With isotropic Eliashberg theory in r²SCAN, we obtain for TiAlB4 (P6/mmm) a superconducting temperature by isotropic Eliashberg theory in r2SCAN of 0.4 K.
Calculations on BeO₂Zn (I4̄2d, no. 122) with r2SCAN yield a net magnetic moment of 0.0 μB/atom.
With PBE0, we obtain for AlC₄N₁₄NaOSi₆ (P1, no. 1) a static dielectric constant of 6.
With r2SCAN, we obtain for O₆SrTa₂ (P4/mmm, no. 123) a formation energy of -3.3 eV/atom.
With r2SCAN, we obtain for B₆BeSc₄ (Cmmm, no. 65) a net magnetic moment of 0.0 μB/atom.
Calculations on InGaTe2 (R3m) (temperature: 600, bands: hse06, carriers: electrons, doping: 19) with r²SCAN's bands fitted to HSE06's (with spin-orbit coupling) yield a band gap of the bands used, in HSE06 with spin-orbit coupling of 0.65 eV.
With r²SCANh, we obtain for S₂Sc₂Se₂Te₃Y₂ (P1̄, no. 2) a formation energy of -1.8 eV/atom.
Calculations on As₃Ru (Im3̄, no. 204) with r2SCAN yield a shear modulus of 55 GPa and a Young's modulus of 143 GPa.
With r2SCAN, we obtain for Co₃Mn (Cmcm, no. 63) a net magnetic moment of 2.3 μB/atom. As measured, Co0.75Mn0.25 (alloy, Fm-3m) has a saturation moment per atom of 0.5 μB (magnetisation).
Calculations on HZr₂ (Pn3̄m, no. 224) with PBEsol yield a density of 6.28 g/cm³, an energy above competing phases of 40 meV/atom and a states at Fermi level of 0.86 per eV per atom.
With r2SCAN, we obtain for Al₃B₄ (R3̄m, no. 166) (spin-orbit: if heavy) a logarithmic mean energy of the phonons that couple in r2SCAN, with any correction for spin-orbit coupling of 37.3 meV, a London penetration depth without defects in r2SCAN, with any correction for spin-orbit coupling of 28 nm, a coherence length without defects in r2SCAN, with any correction for spin-orbit coupling of 501 nm, a spread of the superconducting gap over the Fermi surface in r2SCAN, with any correction for spin-orbit coupling of 95 % and a product of λ and the phonons' mean square energy in r2SCAN, with any correction for spin-orbit coupling of 1206 meV².
Calculations on F₆InTa (Fm3̄m, no. 225) with the Bethe-Salpeter equation (on r²SCAN's bands) yield a binding energy of the lowest singlet exciton by the Bethe-Salpeter equation of 1.628 eV, a height of the lowest singlet exciton above the lowest triplet of 991.5 meV, a best-polarised oscillator strength of the first bright exciton of 0.2 per nm³, a total oscillator strength of the first bright exciton of 0.22 per nm³, a separation of the lowest singlet from the first that isn't dark of 0.000 meV and a height of the first bright exciton above the lowest singlet of 0.000 meV.